{"formula": "ZrTe2", "sg": "C2/m", "xc": "vdW-DF3-opt1", "remark": "doubtful: it includes the strain energy of another functional's geometry", "formation energy from the elements [eV per atom]": -0.9, "experiment": "ZrTe2 (P-3m1): formation enthalpy = -294.1 kJ/mol (powder, 298.15 K, fluorine combustion calorimetry)"}
{"formula": "ScInGaN3", "sg": "Cc, No. 9", "case": "neutral vacancy on the scandium sublattice (VSc), 36-atom simulation cell", "xc": "r²SCAN", "total spin moment per cell [μ_B]": 3, "largest single-site spin moment (m_max) [μ_B]": 0.675}
{"formula": "TaAu5", "sg": "C2/m", "xc": "PET-MAD-S 1.6 (machine-learned potential)", "minimum optical phonon frequency ω_min at the Γ point (imaginary modes negative) [cm⁻¹]": 21.57}
{"formula": "Pd3NiSe8", "sg": "C2/m, No. 12", "xc": "HSE06+D3(BJ)", "density of states within about 0.4 eV of the Fermi energy [states/eV per atom]": 0.285}
{"formula": "BaPo", "sg": "Fm-3m", "case": "(110) surface, 12.5 Å film", "xc": "SCAN+rVV10", "remark": "doubtful: it includes the strain energy of another functional's geometry", "surface energy σ [J m-2]": 0.6}
{"formula": "SrAuP (001) surface", "sg": "P213, No. 198", "case": "d_slab = 6.5 Å", "xc": "HSE06", "mean NN distance [Å]": 2.574, "film thickness (nucleus to nucleus) [Å]": 5.969, "minimum interatomic distance [Å]": 2.332}
{"formula": "ordered Li0.5Na0.5PbBr0.5Cl2.5", "sg": "P1, No. 1", "xc": "PET-OMat-S+D3(BJ) (machine-learned potential)", "shear sound speed (polycrystalline) [km/s]": 1.353, "Debye temperature (elastic) [K]": 151.2}
{"formula": "TiRh3In2", "sg": "P4/mmm", "case": "Nb substituting for Ti, 1 in 4", "xc": "SevenNet-0 (machine-learned potential)", "ΔE_sub [eV]": 1.2}
{"formula": "Mg5Rh4Bi", "sg": "P4/mmm, No. 123", "case": "nickel on the rhodium site (NiRh) (14-fold site), 1 of 16 replaced", "xc": "PBEsol", "ΔE_sub [eV]": 0.4}
{"formula": "Rb3K2CuAsP", "sg": "R3m, No. 160", "xc": "PBEsol", "volume [Å³ per atom]": 31}
{"formula": "Co5Ni", "sg": "P-62m", "case": "(10-10) surface, 11.1 Å film", "xc": "BEEF-vdW", "total magnetic moment per atom [μB/atom]": 1.5}
{"formula": "In4Ga2As5Sb", "sg": "P2, No. 3", "xc": "r²SCAN", "cell parameter a [Å]": 6.032, "b [Å]": 6.032, "unit-cell parameter c [Å]": 9.567}
{"formula": "BaTl2S2", "sg": "R-3m, No. 166", "xc": "r2SCAN+rVV10", "cell parameter a [Å]": 4.388, "unit-cell parameter c [Å]": 27.80}
{"formula": "Sr2Au6Ga3", "sg": "R-3c, No. 167", "case": "aluminum on the gallium site (AlGa), 1 of 12 replaced", "xc": "r²SCAN", "cell parameter a [Å]": 8.499, "unit-cell parameter c [Å]": 21.84, "mean dopant-site bond length (CN = 8) [Å]": 2.689, "relative change in volume per atom [%]": -0.064}
{"formula": "Sc4Rh8Zn2InGe", "sg": "C2/m, No. 12", "xc": "r²SCAN", "formation energy from the elements [eV per atom]": -0.9}
{"formula": "ScSeCl", "case": "2D sheet", "xc": "LDA", "EA [eV]": 5.0}
{"formula": "HfTa2VC3", "sg": "R3m", "case": "neutral C vacancy (next to 6 Ta), 28-atom cell", "xc": "LDA", "density of states within about 0.4 eV of the Fermi energy [states/eV per atom]": 0.561}
{"formula": "NbMn2S6", "sg": "C2/m", "xc": "PBEsol+DMFT", "long-time d-shell moment in the paramagnet (maximum over sites) [μ_B]": 2.697, "largest instantaneous d-shell moment m_inst [μ_B]": 3.024}
{"formula": "Ti6CoSe2", "sg": "P-62m", "case": "(10-10) surface, 5.9 Å film", "xc": "HSE06", "density of states within about 0.2 eV of the Fermi energy [states/eV per atom]": 1.089}
{"formula": "Mg3Y2Lu2Co2", "sg": "P2/m, No. 10", "xc": "PBEsol", "density of states within about 0.4 eV of the Fermi energy [states/eV per atom]": 0.880, "alloy formation enthalpy from the P2/m parent compounds Mg3Y4Co2 and Mg3Lu4Co2 [meV per atom]": 7.871}
{"formula": "TiGaAl", "sg": "I41/amd, No. 141", "case": "niobium on the titanium site (NbTi), 1 of 8 replaced", "xc": "HISS", "density of states within about 0.4 eV of the Fermi energy [states/eV per atom]": 0.322}
{"formula": "In3Te2 (11-20) surface", "sg": "R-3m, No. 166", "case": "d_slab = 6.5 Å", "xc": "r²SCAN", "density of states within about 0.2 eV of the Fermi energy [states/eV per atom]": 0.274}
{"formula": "Zr3ZnN (110) surface", "sg": "Cmcm, No. 63", "case": "d_slab = 12.7 Å", "xc": "vdW-DF-cx", "WF [eV]": 2.4}
{"formula": "Pt7Ni4", "sg": "P-1", "xc": "MEAM (force field)", "remark": "without LO-TO splitting", "highest optical phonon frequency at Γ [cm⁻¹]": 205}
{"formula": "ZrMnZn4", "sg": "F-43m, No. 216", "case": "neutral oxygen interstitial (O_i), 24-atom simulation cell", "xc": "PBEsol+DMFT", "long-time d-shell moment in the paramagnet (maximum over sites) [μ_B]": 2.457, "largest instantaneous d-shell moment m_inst [μ_B]": 2.975}
{"formula": "CrSi2-type TaGe2", "case": "sodium on the tantalum site (NaTa), 16.7% Na-doped", "xc": "TASK", "density of states within about 0.4 eV of the Fermi energy [states/eV per atom]": 0.292}
{"formula": "La3CoAl3Si2 (10-10) surface", "sg": "P-62m, No. 189", "case": "d_slab = 12.2 Å", "xc": "r²SCAN", "WF [eV]": 2.6}
{"formula": "CrRu3", "sg": "P-6m2, No. 187", "xc": "PBEsol", "density of states within about 0.4 eV of the Fermi energy [states/eV per atom]": 1.031}
{"formula": "RbBrF6", "sg": "R-3m, No. 166", "xc": "vdW-DF", "reciprocal of the direction-averaged inverse hole effective mass [mₑ]": 5.504}
{"formula": "La3RhAg2In3 (10-10) surface", "sg": "P-62m, No. 189", "case": "d_slab = 19.5 Å", "xc": "PBEsol", "surface energy σ [J m-2]": 1.0}
{"formula": "quadruple perovskite BiMn7O12", "sg": "Cm, No. 8", "case": "neutral vacancy on the oxygen sublattice (VO) (site 4 of 8), 40-atom simulation cell", "xc": "r²SCAN", "mean outward relaxation of the nearest neighbours around the defect [Å]": -0.104, "largest host-atom relaxation distance [Å]": 0.541}
{"formula": "SrRuO3", "sg": "C2221, No. 20", "case": "neutral vacancy on the strontium sublattice (VSr) (5-fold site), relative to the pure elements, supercell of 40 atoms", "xc": "r²SCAN", "defect formation enthalpy ΔHf [eV]": 6.4}